DFT results

HSE gives Rb2SnP2 [Ibam] a calculated bandgap of 1.99 eV.
DD-r2SCANH with spin-orbit coupling gives hexagonal antiperovskite Ba3SbN a calculated bandgap of 1.49 eV.
HSE predicts that BiSbI6 [P312, #149] has a calculated bandgap of 2.53 eV.
GW (G₀W₀@r2SCAN) gives Ca3Bi2 [P-3m1, #164] (start: r²SCAN) a calculated bandgap of 1.38 eV.
Measurements on TeO2 (P41212) find a band gap of 3.58 eV (powder, 295 K, diffuse reflectance). G0W0 with spin-orbit coupling gives TeO2 [P-421m, #113] a calculated bandgap of 4.46 eV.
DD-r2SCANH with spin-orbit coupling predicts that AgAlSeS [P3m1, #156] has a calculated bandgap of 2.25 eV.
Measurements on Zr2CS (P63/mmc) find a band gap of 0 eV (211 MAX phase, hexagonal, metallic, no gap). r²SCAN predicts that Zr2CS MAX phase has a calculated bandgap of 0.00 eV.
optB86b-vdW predicts that BeTa2Se2 [P-3m1] has a calculated bandgap of 0.00 eV.
In experiments on YTaO4 (P2/c), the optical gap is 5.1 eV (at an unstated temperature, from absorption and luminescence, on a powder). HSE gives M'-YTaO4 [P2/c] a calculated bandgap of 5.70 eV.
In experiments on Na2ZnSnS4 (I-4), the band gap is 3.1 eV (tetragonal). DD-RSH-CAM with spin-orbit coupling predicts that tetragonal Na2ZnSnS4 has a calculated bandgap of 4.10 eV.
In experiments on Li2GeO3 (Cmc21), the optical gap is 6.0 eV. HSE gives Li2GeO3 [Cmc21] a calculated bandgap of 5.70 eV.
HSE predicts that LiZn2ScO4 [R-3m, #166] has a calculated bandgap of 4.07 eV.
DD-r2SCANH with spin-orbit coupling predicts that PbTiO3 [Amm2, #38] has a calculated bandgap of 3.55 eV.
DD-r2SCANH with spin-orbit coupling gives Cs2GeSbAs [C2/m, #12] a calculated bandgap of 1.56 eV.
r²SCAN predicts that CsPbH [R-3m, #166] has a calculated bandgap of 0.00 eV.
HSE predicts that Na5(CN2)2(N3) [I4/mmm, #139] has a calculated bandgap of 4.07 eV.